Simulation summary

hybrid DFT (HSE06) gives Sr₃Zn₃BiAs₂H₃ (R3) a calculated bandgap of 1.82 eV. rev-vdW-DF2 predicts that SrPbTeO₆ (P312) has a directionally averaged hole effective mass (harmonic mean) of 4.363 m₀. DFT (r2SCAN) gives PdZn3 (P63/mmc) a calculated bandgap of 0.00 eV. DFT-PBEsol gives AuNiO2 (R-3m) a net spin moment of 0.21 μB per atom. DFT (r2SCAN) gives Cd₅Se₃Te₂ (Imm2) (fixed Hg₅Se₃Te₂ cell) an average distance from each atom to its closest neighbor of 2.708 Å and an avg. NN distance at the Cd site (4 neighbors) of 2.747 Å. r2SCAN+SOC gives TaSnSSe₃ (P3m1) a mean density of states in a window of roughly ±0.2 eV centred on EF of 0.470 states/eV per atom. Stillinger-Weber (force field) gives ZnHg₃S₄ (R3m) a single-crystal elastic constant C44 of 23.27 GPa, a Poisson's ratio (Voigt–Reuss–Hill average) of 0.348, an isotropic aggregate VP of 4.046 km/s, a transverse acoustic velocity vT in polycrystalline form of 1.955 km/s and a ΘD (elastic) of 227.8 K. hybrid DFT (HSE06) predicts that MgZnPt₂O₆ (R3) has an average volume per atom of 10.4 A^3/atom. PET-OMat-S (machine-learned potential) predicts that Au₄Cu₂Ga (I4/mmm) (remark: doubtful: it relaxed to a cell whose proportions differ from the given one's by over 8%) has a lowest zone-center optical phonon frequency (negative if imaginary) of 11.65 1/cm. r2SCAN+SOC predicts that Ba₃RaF₈ (Pm-3m) has an electron effective mass of 0.50 m₀. hybrid DFT (HSE06) gives Hf₂Ge (I4/mcm) (+3% uniaxial strain parallel to [100]) an E_strain of 10.94 meV atom⁻¹ and a σ (uniaxial, tension positive) of 6.261 GPa. DFT (r2SCAN) gives SrRhNi (Imma) a density ρ of 7.785 g/cm3, an average distance from each atom to its closest neighbor of 2.784 Å, a lattice parameter a of 5.232 Å, a lattice parameter b of 5.454 Å, a c-axis lattice parameter of 7.451 Å and an avg. NN distance at the Rh site (6 neighbors) of 2.678 Å. As measured, TiS2 (C2/m) has a volume of 39.12 Å³/atom (diffraction). PET-OMat-S (machine-learned potential) predicts that TiS₂ (I4/m) has an average volume per atom of 22.6 A^3/atom. hybrid DFT (HSE06) predicts that Ti₂TaMoNb₂C₆ (C2) (biaxially strained by -0.5% in the (001) plane) has a mean density of states in a window of roughly ±0.4 eV centred on EF of 0.252 states/eV per atom, an E_strain of 1.105 meV atom⁻¹ and an average in-plane normal stress (+ tensile, − compressive) of -3.429 GPa. DD-r2SCANH gives MgAg2SiS4 (I-42m) a calculated bandgap of 3.07 eV. DFT-PBEsol predicts that Rb₂YScSe₄ (P2/m) (+2.4% uniaxial strain parallel to [001]) has a static dielectric constant κ of 14.8. WC gives Zr₃TiS₈ (R-3m) (remark: doubtful: it includes the strain energy of another functional's geometry) a ΔEf of -1.62 eV/atom. DFT-PBEsol predicts that LaRhGa (Amm2) has a calculated bandgap of 0.00 eV. DFT (LDA) predicts that Ca₃Zn₂Ga (P4/mmm) (biaxially strained by +0.5% in the (100) plane) has a mean density of states in a window of roughly ±0.2 eV centred on EF of 0.550 states/eV per atom. DD-RSH-CAM gives MgCdZn₂O₄ (Cmmm) a calculated bandgap of 3.50 eV. hybrid DFT (HSE06) gives Mg₂SbN (R-3m) (fixed Mg₂BiN cell) a calculated bandgap of 0.00 eV. PET-OMat-S (machine-learned potential) predicts that HfTiC (Fmmm) has a lowest zone-center optical phonon frequency (negative if imaginary) of 58.69 1/cm. PET-OMat-S (machine-learned potential) gives PdGaIn₄ (P4/mmm) a bulk elastic modulus of 53 GPa. DFT (r2SCAN) gives Ca2Sn2SbP (P4mm) a density ρ of 4.520 g/cm3, an average distance from each atom to its closest neighbor of 2.730 Å, a lattice parameter a of 4.321 Å, a c-axis lattice parameter of 9.252 Å and a mean radius of the first coordination shell around the antimony site of 2.739 Å.